Simulation summary

As₂P₅I₃ (Cm), pressure: 4 GPa; PBE+D3(BJ) (remark: doubtful); DOS within ~0.2 eV of EF: 0.327 states/eV per atom
Mo₅B₂Si T2 phase; PBEsol; cell volume per atom: 12.4 Å^3/atom [observed: volume = 12.46 Å³/atom (diffraction)]
Na₂V₃S₆Te (P6̄2m), sheared by +1.12% between the [0001] and [11̄00] axes; r2SCAN; DOS within ~0.4 eV of EF: 0.417 states/eV per atom; strain-induced change in total energy: 0.073 meV per atom; shear stress component: 0.110 GPa
Tl₂ClI (Amm2); LDA; cell volume per atom: 31.5 Å^3/atom
MgCoO₂ (P3m1); PET-OMat-S (machine-learned potential) (remark: not the ground state; without LO-TO splitting); highest phonon wavenumber at q = 0 (without LO–TO splitting): 512 cm-1
InBNP (P3m1), under biaxial strain of -1.6% in the (0001) plane; PBEsol (remark: without LO-TO splitting); highest phonon wavenumber at q = 0 (without LO–TO splitting): 940 cm-1
Cs₂RbTaSe₈ (I4̄2m); r2SCAN; hole effective mass (harmonic mean over directions): 1.494 m_0; Hill-averaged shear modulus GH: 7.23 GPa; isotropic Young's modulus in the Voigt–Reuss–Hill (VRH) scheme: 18.75 GPa; elastic stiffness coefficient c11: 32.08 GPa; elastic stiffness coefficient c12: 10.79 GPa
SnO (Pmn21), +1% uniaxial strain along [001]; PBE+D3(BJ); theoretical min. direct gap: 1.894 eV [observed: unstrained SnO (P4/nmm): smallest direct gap = 2.27 eV]
HfSeTe, two-dimensional (2D) nanosheet; PET-OMat-S (machine-learned potential) (remark: without LO-TO splitting); highest phonon wavenumber at q = 0 (without LO–TO splitting): 199 cm-1
Si₂CSn (Pmm2), pressure: 3 GPa; PBE; cell volume per atom: 17.2 Å^3/atom
Ti₂HfCN₂ (I4mm), under biaxial strain of +1.2% in the (001) plane; PBEsol; a-axis lattice constant: 3.105 Å; c: 13.07 Å; volumetric mass density: 8.277 g/cm³; mean distance to the closest neighbouring atom: 2.105 Å; minimum first-shell coordination distance d_min of Hf: 2.196 Å; longest center-to-vertex distance in the Hf coordination polyhedron: 2.224 Å
indium phosphide, under biaxial strain of +2.4% in the (001) plane; Vashishta (force field) (remark: without LO-TO splitting); highest phonon wavenumber at q = 0 (without LO–TO splitting): 303 cm-1 [observed: unstrained InP (zincblende, F-43m): highest zone-centre phonon = 308.2 cm⁻¹ (4.2 K, quoted from earlier work)]